Calculated properties

formula; space group; method; result; lab value
orthorhombic cesium lutetium fluoride (CsLuF4); C2221; r2SCAN meta-GGA; volume 17.5 Å³ per atom; -
SrZn2N2; P-3m1; r²SCANh; "calculated minimum direct band gap 1.60 eV; crystal density 6.13 g/cm³"; band gap 1.6 eV (powder)
orthorhombic BCrO4Sn; Pnma; r2SCAN meta-GGA; enthalpy of formation -2.22 eV per atom; -
monoclinic barium iron oxide (Ba4Fe3O9); Cm; r2SCAN meta-GGA; enthalpy of formation -2.30 eV per atom; -